According to r2SCAN, BiRh2IrO6 (Cmmm) has a heat of formation of -0.96 eV per atom.

At the r²SCAN+rVV10 level, CuMnVSe4 (No. 6) shows a calculated band gap of 0.00 eV.

At the r2SCAN level, NaMn2Ge2 (No. 139) shows a crystal density of 4.91 g/cm3, a crystal binding energy relative to isolated atoms of 3.23 eV per atom and a total DOS at the Fermi energy of 0.434 per eV per atom.

At the r²SCAN+rVV10 level, Hg2GeSe4 (Fd-3m) shows an average volume per atom of 25.4 A^3/atom. Measurements on Hg2GeSe4 (I-4) find a volume of 25.93 Å³/atom (diffraction).

According to r²SCAN+rVV10, Cu2Zn3S4 (Cmm2) has a heat of formation of -0.59 eV per atom.

According to r2SCAN, Ti3NbGe2 (No. 107) has a largest local moment of 0.54 μB, a μ0M of 0.00 T, an absolute DOS spin polarization at EF of 0.00 % and an E(lowest non-FM order) − E(FM) of -15 meV per magnetic atom.

At the r2SCAN level, NiNb2N4 (No. 26) shows a crystal density of 6.37 g/cm3, an energy above the convex hull of competing phases of 163 meV per atom and a crystal binding energy relative to isolated atoms of 5.90 eV per atom.

At the PBEsol level, MnFe4N5 (I-4m2) shows a magnetic moment of 0.00 μB per atom.

At the r2SCAN level, V2Mn4Si5 (No. 72) shows a rigidity modulus of 110 GPa and an elastic modulus (E) of 268 GPa.

At the r²SCAN+U level, MnTeO4 (No. 109) (remark: not an altermagnet) shows a maximum spin polarization of the current over all directions of 0.00 %, a maximal altermagnetic spin-splitting energy of 0.00 eV and an average altermagnetic spin splitting of 0.000 eV.

According to r²SCAN+rVV10, LaInGa2O6 (No. 73) has a crystal density of 6.47 g/cm3, an energy above the convex hull of competing phases of 45 meV per atom and a crystal binding energy relative to isolated atoms of 5.50 eV per atom.

At the r2SCAN level, CuPt2ScO6 (No. 134) shows a largest local moment of 0.57 μB, a μ0M of 0.00 T, an absolute DOS spin polarization at EF of 0.00 % and an E(lowest non-FM order) − E(FM) of -63 meV per magnetic atom.

According to r2SCAN, Be4AlO4N (No. 156) has a heat of formation of -2.63 eV per atom.

At the r²SCAN+rVV10 level, Mn3RuGaSb5 (P63mc) shows a crystal density of 6.94 g/cm3, an energy above the convex hull of competing phases of 128 meV per atom, a crystal binding energy relative to isolated atoms of 3.55 eV per atom and a total DOS at the Fermi energy of 0.31 per eV per atom.

At the r²SCAN+DMFT at 600 K with a fixed double counting level, Zr3Fe3BeSi2 (No. 189) (double counting: fixed, bands: r2scan, kelvin: 600) shows a relative DMFT spectral weight of the magnetic ions at the poorer gap edge (taken as 0 for no gap or a gap set by a wide band) of 0.00 %.

According to r²SCAN+rVV10, Al2SnAs2 (No. 109) has a magnetic moment of 0.00 μB per atom.